According to DFT-r2SCAN, N<sub>4</sub>NbTi<sub>3</sub> in P4/mmm has a lattice parameter a of 3.033 angstrom, a c lattice constant of 8.549 angstrom, a theoretical density of 6.176 g/cm³ and a mean nearest-neighbour (NN) spacing of 2.108 angstrom.

According to DFT-PBEsol, InGa2N3 in I-4m2 has a lattice parameter a of 3.284 angstrom, a c lattice constant of 14.08 angstrom, a theoretical density of 6.478 g/cm³ and a mean nearest-neighbour (NN) spacing of 1.991 angstrom.

At the DFT-PBEsol level, wurtzite AlN in P63mc (-1% biaxial strain in the (0001) plane) shows a lattice parameter a of 3.090 angstrom, a c lattice constant of 5.026 angstrom, a theoretical density of 3.276 g/cm³, a mean nearest-neighbour (NN) spacing of 1.885 angstrom, a d<sub>min</sub>(Al–first shell) of 1.885 angstrom and a longest Al–neighbour distance in the first coordination sphere of 1.904 angstrom. As measured, unstrained AlN (2H, P63mc) has a = 3.11, c = 4.98 Å. As measured, unstrained AlN (point group 6mm, P63mc) has a density of 3.26 g/cm³.

According to DFT-PBEsol, LaScO<sub>3</sub> (lanthanum scandium oxide) in P-6m2 (pressure: 1.5 GPa) has a lattice parameter a of 5.910 angstrom, a c lattice constant of 2.985 angstrom, a theoretical density of 4.264 g/cm³, a mean nearest-neighbour (NN) spacing of 2.199 angstrom, a d<sub>min</sub>(La–first shell) of 2.386 angstrom and a longest La–neighbour distance in the first coordination sphere of 2.386 angstrom. Measurements on LaScO3 (perovskite, Pnma) at ambient pressure find a density of 5.786 g/cm³ (from unit-cell volume).

At the DFT-PBEsol level, bcc elemental tantalum (pressure: 12 GPa) shows a lattice parameter a of 3.225 angstrom, a theoretical density of 17.91 g/cm³, a mean nearest-neighbour (NN) spacing of 2.793 angstrom, a d<sub>min</sub>(Ta–first shell) of 2.793 angstrom, a longest Ta–neighbour distance in the first coordination sphere of 2.793 angstrom and a (V − V<sub>0</sub>)/V<sub>0</sub> of -5.184 %. Measurements on Ta (cI2, Im-3m) at ambient pressure find a = 3.298 Å. Measurements on Ta (cubic, Im-3m) at ambient pressure find a density of 16.6 g/cm³.

According to DFT-PBEsol, NbW2CN2 in P-6m2 has a lattice parameter a of 2.896 angstrom, a c lattice constant of 8.509 angstrom, a theoretical density of 13.45 g/cm³ and a mean nearest-neighbour (NN) spacing of 2.183 angstrom.

According to DFT-PBEsol, ZB indium monophosphide has a lattice parameter a of 5.879 angstrom, a theoretical density of 4.766 g/cm³, a mean nearest-neighbour (NN) spacing of 2.546 angstrom and a mean bond length at the P site for 4-fold coordination of 2.546 angstrom. When it is measured, a = 5.87 Å (300 K) and the density is 4787 kg/m³ (cubic -43m).

At the DFT-PBEsol level, Pt in Fm-3m (at 6 GPa) shows a lattice parameter a of 3.893 angstrom, a theoretical density of 21.97 g/cm³, a mean nearest-neighbour (NN) spacing of 2.752 angstrom, a d<sub>min</sub>(Pt–first shell) of 2.752 angstrom, a longest Pt–neighbour distance in the first coordination sphere of 2.752 angstrom and a (V − V<sub>0</sub>)/V<sub>0</sub> of -1.959 %. Measurements on Pt (cubic, Fm-3m) at ambient pressure find a density of 21.4 g/cm³. Measurements on Pt (fcc, Fm-3m) at ambient pressure find a = 3.92 Å.